| Formula | Space group | System | Theory | Remark | V/N [Å³/atom] | expt. |
|---|---|---|---|---|---|---|
| CuBr-IV | - | +2.25% biaxial strain in the (001) plane | PBE+D3(BJ) | doubtful: the cell may not be fully relaxed | 21.0 | unstrained CuBr (F-43m): volume = 23.09 Å³/atom (diffraction) |
| cesium bismuth oxide (CsBiO₂) | P4mm | - | PBE | - | 25.5 | - |
| cadmium zinc selenide (Cd₃Zn₂Se₅) | R3m | +1% biaxial strain in the (11-20) plane | r2SCAN | - | 26.6 | - |
| Al₃PAs₂ | Imm2 | -1% uniaxial strain along [010] | GFN1-xTB (tight binding) | - | 21.4 | - |
| alpha-Ti | - | - | PBE | - | 17.4 | volume = 17.66 Å³/atom (diffraction) |
| bcc Nb | - | - | LDA | - | 17.1 | volume = 17.98 Å³/atom (diffraction) |
| δ-MoN | P6₃mc | - | PBEsol | - | 9.8 | volume = 10.01 Å³/atom (diffraction) |
| stibiocolumbite (SbNbO₄) | - | -0.5% biaxial strain in the (001) plane | PBEsol | - | 13.3 | unstrained SbNbO4 (Pna21): volume = 13.47 Å³/atom (diffraction) |
| zinc iron oxide (ZnFeO₂) | P4/mmm | - | LDA | - | 9.4 | - |
| BaCa₂PAs | P4mm | -1.6% biaxial strain in the (100) plane | SevenNet-l3i5 (machine-learned potential) | - | 36.5 | - |
| strontium copper oxide (Sr₂CuO₄) | I4/mmm | +1.5% uniaxial strain along [001] | LDA | - | 12.5 | - |
| LiScSTe | Pmm2 | -2% biaxial strain in the (001) plane | PBEsol | - | 21.2 | - |
| barium zirconium iron phosphide (BaZrFe₄P₄) | C2/m | +1.6% biaxial strain in the (100) plane | PET-OMat-S (machine-learned potential) | - | 15.2 | - |
| Hf2Rh | I4/mcm | - | PBEsol | - | 18.8 | - |
| SiAs₂CSe₅ | P3m1 | - | rev-vdW-DF2 | - | 20.1 | - |
| manganese phosphide (Mn₂P) | P6̄2m | - | RPBE | - | 12.0 | volume = 12.26 Å³/atom (diffraction) |
| Pd6AlBBi | P-6 | - | SevenNet-l3i5 (machine-learned potential) | - | 15.3 | - |
| Cu2SbBr | P3m1 | at 0.5 GPa | PBE+D3(BJ) | - | 23.0 | - |
| Fe₁₅Co intermetallic | Pm3̄m | +1% uniaxial strain along [001] | MACE-MPA-0 (machine-learned potential) | - | 11.9 | - |
| In2GaAlSb4 | Cm | +3% biaxial strain in the (001) plane | MACE-MPA-0 (machine-learned potential) | - | 33.8 | - |
| Ge₅Si₃ | P3m1 | at 4 GPa | PBE | - | 21.4 | - |
| manganese platinum oxide (Mn₃PtO) | P4̄m2 | - | PBEsol | - | 11.9 | - |
| platinum sulfide (PtS) | P4₂/mmc | - | SCAN | - | 18.2 | volume = 18.36 Å³/atom (diffraction) |
| hafnium niobium silicide (HfNb₃Si₄) | Pmmm | at 8 GPa | PET-MAD-S 1.6 (machine-learned potential) | - | 15.4 | - |
| ZnSiP₂ | Fdd2 | - | PET-MAD-S 1.6 (machine-learned potential) | - | 18.9 | - |
| cadmium tin antimonide (CdSnSb₂) | R3m | +0.75% uniaxial strain along [1-100] | LDA | - | 33.5 | - |
| CoNi₂TiAl₄ intermetallic | Pmmm | - | SevenNet-l3i5 (machine-learned potential) | - | 12.8 | - |
| siderite (FeCO3) | R-3c | +1.6% biaxial strain in the (0001) plane | SevenNet-l3i5 (machine-learned potential) | - | 10.3 | unstrained FeCO3 (R-3c): volume = 9.75 Å³/atom (diffraction) |
| Al₄NPAs₂ | Cm | - | GFN1-xTB (tight binding) | - | 18.9 | - |
| Mo₄SSe₇ | Pm | +1.2% uniaxial strain along [100] | PBE+D3(BJ) | - | 19.5 | - |
| MgZnCu intermetallic | Imma | +1.2% uniaxial strain along [100] | SevenNet-l3i5 (machine-learned potential) | - | 15.5 | - |
| Ti₂CN | R3̄m | at 2.5 GPa | PBEsol | - | 9.5 | - |